La2MgTe4 (R-3m) by optPBE-vdW => CBM effective mass 0.62 mₑ
Co4ZnIn3 (P4/mmm) by HISS => mean density of states in a window of roughly ±0.2 eV centred on E_F 0.173 states/eV per atom, G_Hill 98.94 GPa, polycrystalline Young's modulus (Hill) 248.1 GPa, elastic tensor component C11 272.1 GPa, elastic tensor component C12 115.2 GPa, elastic tensor component C13 113.9 GPa
CsCuBr2I (I4/mmm) by GAM => lowest zone-centre optic mode frequency (negative when imaginary) -25.47 cm-1
C7H4BrNO (P21) by r2SCAN+D3(BJ) => volume 11.5 Å^3/atom [lab value: volume 11.71 Å³/atom (100 K, diffraction)]
InN2Zr3 (P63/mmc), at 8 GPa by DFT (PBEsol) => volume 14.6 Å^3/atom
AgCuO4Sb2 (Pmn21) by DFT (PBEsol) (remark: doubtful: the gap is so narrow that the bands may be inverted) => CBM effective mass 0.71 mₑ
Ga2MnNiSr (C2) by DFT (PBEsol) => net magnetization 0.54 μB/atom
C4H9PO4Se (Pc), at 4 GPa by evGW@r2SCAN => theoretical E_g (direct) 7.410 eV
GaIn7P5Sb3 (R3m) by DFT (LDA) (remark: doubtful: it includes the strain energy of another functional's geometry) => formation energy -0.13 eV/atom
MgSe3TeZn3 (Amm2) by PBEsol+D3(BJ) => CBM effective mass 0.11 mₑ
Nb3HfO8 (Pmmm) by rSCAN => mean density of states in a window of roughly ±0.4 eV centred on E_F 0.423 states/eV per atom
CHf2Se MAX phase by SCAN => mean density of states in a window of roughly ±0.2 eV centred on E_F 0.163 states/eV per atom
Cr2B (I4/mcm) by MN15-L => optical reflectivity at a wavelength of 589 nm 61.66 %, refractive index at 589 nm 3.582, k (589 nm) 4.047, refractive index at 193 nm 1.420, k (193 nm) 2.592
CoNbO6Pb2 (Fm-3m) by CAM-B3LYP => theoretical energy band gap 6.14 eV
Al3As4Ga5N4 (R3m) by DFT (PBEsol) => mean density of states in a window of roughly ±0.4 eV centred on E_F 0.101 states/eV per atom
AlLaO5Ti (C2/c), -3% biaxial strain in the (001) plane by hybrid DFT (HSE06) => cell length a 6.641 Å, b lattice parameter 8.673 Å, c-axis lattice parameter 7.162 Å, calculated density 5.085 g cm⁻³, nearest-neighbor distance averaged over all atoms 1.868 Å, shortest bond length from La to its first coordination sphere 2.279 Å
Pd2PtSe3Te3 (R3) by TM => mean density of states in a window of roughly ±0.2 eV centred on E_F 0.424 states/eV per atom
Ge3SSe2SnTe (Amm2) by DFT (PBEsol) (remark: doubtful: the cell's symmetry or starting geometry may have kept it from a lower structure) => formation energy -0.24 eV/atom
Au4B (R-3m), -0.8% biaxial strain in the (0001) plane by MS-B86bl => mean density of states in a window of roughly ±0.2 eV centred on E_F 0.335 states/eV per atom
TaGe2 (Pnma) by SOGGA => mean density of states in a window of roughly ±0.4 eV centred on E_F 0.470 states/eV per atom
Sr2CoZnO2S2 (P3m1) by BEEF-vdW => volume 19.6 Å^3/atom
AgGaO4Zn2 (I-42m) by SevenNet-0 (machine-learned potential) => volume 13.2 Å^3/atom
MgLa2SiO6 (R-3) by hybrid DFT (HSE06) => theoretical energy band gap 5.60 eV
CeAu2Si2 (I4/mmm) by MS2 => mean density of states in a window of roughly ±0.2 eV centred on E_F 0.967 states/eV per atom, near-E_F spin polarization 73.53 %, largest atomic spin magnetic moment 0.867 μB [lab value: ordered moment 1.29 μB (for Ce, neutron diffraction)]
Co2CuNb3 (P4/mmm) by DFT (LDA) => volume 13.7 Å^3/atom
C6N6PtRb2 (P-31m), on the lattice of K2PtC6N6 by evGW@r2SCAN => theoretical E_g (direct) 10.36 eV
Ag2O4Zn (I41/a) by DFT (r2SCAN) => cell length a 5.589 Å, c-axis lattice parameter 10.37 Å, calculated density 7.075 g cm⁻³, nearest-neighbor distance averaged over all atoms 2.010 Å
He (helium) (P63/mmc), at 1.5 GPa by BEEF-vdW (remark: doubtful: the result may have an error that comes from the set-up or the analysis) => G_Hill 3.39 GPa, polycrystalline Young's modulus (Hill) 9.40 GPa, elastic tensor component C11 18.29 GPa, elastic tensor component C12 14.13 GPa
CSi3Sn6 (R3m) by DFT (r2SCAN) => mean density of states in a window of roughly ±0.2 eV centred on E_F 0.123 states/eV per atom
C4H6N2Te2Si (Pmmn), at 1 GPa by DD-r2SCANH+SOC => theoretical energy band gap 4.48 eV
Cr8Hf2TaV (P-4m2) by hybrid DFT (HSE06) => mean density of states in a window of roughly ±0.4 eV centred on E_F 0.418 states/eV per atom
FePtRh (I4mm) by MS-B86bl (remark: not the ground state) => net magnetization 1.15 μB/atom